Calculated properties

Cs2PtClF5 (space group I4mm) by PET-MAD-S 1.6 (machine-learned potential) → bulk modulus 15 GPa
Al4As2S3 (space group P-6m2) by PBE → bulk modulus 69 GPa
ordered In0.5Ga0.5P0.75As0.25 (space group Cmm2) by PBE+D3(BJ)-ATM → bulk modulus 70 GPa
CoCuGa3 (space group P3m1) by SevenNet-0 (machine-learned potential) → bulk modulus 110 GPa
MgZnSc3AlO8 (space group R3m) by SevenNet-l3i5 (machine-learned potential) → bulk modulus 149 GPa
YSi2TaO8 (space group I-4m2) by MACE-MPA-0 (machine-learned potential) → bulk modulus 194 GPa
B4As3N (space group P-43m) by GFN1-xTB (tight binding) → bulk modulus 184 GPa
ordered Hf0.5Ti0.5Cl4 (space group P-1) by SevenNet-0+D3(BJ) (machine-learned potential) → bulk modulus 13 GPa
HgTe (space group F-43m) by r²SCAN+D3(BJ)-ATM → bulk modulus 42 GPa; vs lab value: bulk modulus = 42.3 GPa
ScSbSeTe2 (space group R3m) by rVV10 → bulk modulus 35 GPa
Hf4TaVNb2N8 (space group Fmm2) by MACE-MPA-0 (machine-learned potential) → bulk modulus 281 GPa
willemite-II Si3N4 by PBEsol → bulk modulus 261 GPa; vs lab value: Si3N4 (β, P63/m): bulk modulus = 225 GPa (ceramic, sintered with 2 wt% Al2O3 and 6 wt% Y2O3, over 99.5% dense)
TaVC (space group P3m1) by MACE-MPA-0 (machine-learned potential) → bulk modulus 248 GPa
Fe3CoPtNi (space group Amm2) by MACE-MPA-0 (machine-learned potential) → bulk modulus 178 GPa
ZrSiN2O (space group Cm) by SevenNet-0 (machine-learned potential) → bulk modulus 99 GPa
V3IrO8 (space group P2/m) by PET-OMat-S (machine-learned potential) (remark: doubtful: it relaxed to a cell whose proportions differ from the given one's by over 8%) → bulk modulus 222 GPa
Sc2VN3 (space group P-3m1) by PBE → bulk modulus 233 GPa
InGaAlN3 (space group P21) by PBEsol → bulk modulus 174 GPa
CuInSSe (space group R3m) by PET-MAD-S 1.6 (machine-learned potential) → bulk modulus 56 GPa
HfZr2N3 (space group P-3m1) by PET-MAD-S 1.6 (machine-learned potential) → bulk modulus 210 GPa
vacancy-ordered double perovskite Cs2PtI6 by PET-MAD-S 1.6 (machine-learned potential) → bulk modulus 9 GPa
ordered Nb0.5Ta0.5VSe4 (space group P-1) by PET-OMat-S (machine-learned potential) → bulk modulus 50 GPa
ordered Rb2Se0.25S0.75 (space group Pm-3m) by PBE → bulk modulus 15 GPa
FeCo2NiB2 (space group Fmm2) by PET-OMat-S (machine-learned potential) → bulk modulus 245 GPa